r2SCAN+rVV10 predicts that RbNa3Tl2I6 (space group C2/m) has a V/N of 38.2 A^3/atom.

r2SCAN+rVV10 gives C18H17FO2S (space group P-1) a V/N of 9.3 A^3/atom.

r²SCAN gives Ti3Ni5 (space group P4/mmm) a V/N of 12.5 A^3/atom.

r2SCAN+rVV10 predicts that Co2PdSn4Se12 (space group C2/m) has a V/N of 24.5 A^3/atom.

r²SCAN gives Nd3Cu4Ge4 (space group Immm) a V/N of 18.8 A^3/atom.

r2SCAN+rVV10 predicts that Sr2CaPd3Bi4 (space group P-4m2) has a V/N of 27.1 A^3/atom.

r²SCAN gives U4Ni11Ga20 (space group C2/m) a V/N of 15.2 A^3/atom. In experiments on U4Ni11Ga20 (C2/m), the volume is 15.38 Å³/atom (diffraction).

r²SCAN gives CrRuRh6 (space group P4/mmm) a V/N of 13.6 A^3/atom.

r2SCAN+U gives Rb4NpF10 (space group I4/m) a V/N of 20.1 A^3/atom.

r2SCAN+rVV10 predicts that C4H8N2O3 (space group P21/c) has a V/N of 8.0 A^3/atom. Experimentally, C4H8N2O3 (P21/c) has a volume of 8.33 Å³/atom (100 K, diffraction).

r²SCAN predicts that PdCu (space group R-3m) has a V/N of 13.4 A^3/atom. Measurements on PdCu (Pm-3m) find a volume of 13.34 Å³/atom (diffraction).

r²SCAN predicts that Ag3Zn4 (space group P63/m) has a V/N of 15.4 A^3/atom.

r2SCAN+rVV10 predicts that ZrVAt6 (space group P-31m) has a V/N of 40.1 A^3/atom.

r²SCAN gives Cd2(SO4)(OH)2 (space group C2/c) a V/N of 11.8 A^3/atom.

r²SCAN predicts that K2InPuO6 (space group Fm-3m) has a V/N of 14.4 A^3/atom.

r²SCAN predicts that MgNi7Sb2 (space group I4/mmm) has a V/N of 14.0 A^3/atom.

r²SCAN gives CuPdSe3 (space group P21/m) a V/N of 20.7 A^3/atom.

r²SCAN predicts that Mn3CoSi4 (space group R3) has a V/N of 11.5 A^3/atom.

r²SCAN gives BaSrAl (space group I4mm) a V/N of 42.3 A^3/atom.

r²SCAN predicts that Yb3Rh4Ge13 (space group Pm-3n) has a V/N of 18.0 A^3/atom.

r²SCAN gives Bi3B7O12 (space group P-1) a V/N of 12.9 A^3/atom.

r2SCAN+rVV10 gives La4PtSe3 (space group Cmmm) a V/N of 28.2 A^3/atom.

r²SCAN predicts that Rb3AcTa2O8 (space group P-3m1) has a V/N of 20.7 A^3/atom.

r2SCAN+rVV10 predicts that Ni(NH3)4(SCN)2 (space group C2/m) has a V/N of 10.4 A^3/atom. In experiments on it, the volume is 10.89 Å³/atom (diffraction).